Simulation summary

Calculations on a neutral vacancy on the Se sublattice (V(Se)) (site 2 of 3) in HfTiSe3Te in #6 (periodic cell with 24 atoms) with rVV10 yield an electronic density of states near the Fermi level (within about 0.4 eV) of 0.532 states/eV per atom.
With r2SCAN meta-GGA, we obtain for the (100) surface of YCuBi2 in P4/nmm (6.7 Å film) a surface energy γ of 0.7 J m-2.
With DFT (PBEsol), we obtain for half-Heusler MgCuSb an electronic density of states near the Fermi level (within about 0.4 eV) of 0.147 states/eV per atom.
Calculations on Cs2MnBr6 in #225 with HSE06 hybrid DFT yield an electron effective mass m* of 0.69 m0.
With GAM, we obtain for the (10-10) face of Zn6S5Se in #157 (slab thickness = 17.2 Å) (remark: doubtful: it includes the strain energy of another functional's geometry) a surface energy γ of 0.4 J m-2.
Calculations on a Sn substitutional on Bi (Sn(Bi)) in YZrBi in #139 (sublattice concentration 1/10) with PET-OMat-S (machine-learned potential) yield a substitution energy of -0.1 eV.
Calculations on TiIr in #63 with r2SCAN meta-GGA yield a mean atomic volume of 15 Å³/atom. As measured, TiIr (P4/mmm) has a volume of 15.21 Å³/atom (diffraction).
Calculations on the (110) surface of MgLaCuZn in F-43m (9.7 Å film) with HSE06 hybrid DFT yield an electron work function of 3.0 eV.
With PBEsol+D3(BJ), we obtain for Bi4Sb2Se9 in #2 (remark: doubtful: it includes the strain energy of another functional's geometry) an E_mix (ref. Bi2Se3 and Sb2Se3, both R-3m) of 2.934 meV/atom.
Calculations on the (010) face of W2NiB2 in #71 (slab thickness = 4.5 Å) with r2SCAN meta-GGA (remark: doubtful) yield an electron work function of 5.0 eV.
With DFT (PBEsol), we obtain for Cs2CoS2F in #164 (remark: doubtful) a hole effective mass (harmonic mean over directions) of 2.337 m0.
With HSE06 hybrid DFT, we obtain for a slab cut parallel to the (110) plane of Ru4RhAl5 (roughly 9 Å in thickness, a {310} face of the cubic parent, outermost aluminum substituted with gallium) a calculated band gap E_g of 0.0 eV.
With DFT (PBEsol), we obtain for Zn substituting for Co in Sc4IrCo2 in R-3m (1 in 8) a substitution energy of -0.3 eV.
With HSE06 hybrid DFT, we obtain for the (11-20) face of ThCu2P2 in #164 (slab thickness = 7.9 Å) an average nearest-neighbor distance of 2.423 Å, a separation of the film's two opposite outermost atomic planes of 6.102 Å and a shortest interatomic distance d_min of 2.295 Å.
With rev-vdW-DF2, we obtain for the (110) face of LiTl in #221 (slab thickness = 21.7 Å) (remark: doubtful: it includes the strain energy of another functional's geometry) a surface energy γ of 0.5 J m-2.
Calculations on Hf2Ni2Sn in #136 with HSE06 hybrid DFT yield an electronic density of states near the Fermi level (within about 0.4 eV) of 0.315 states/eV per atom.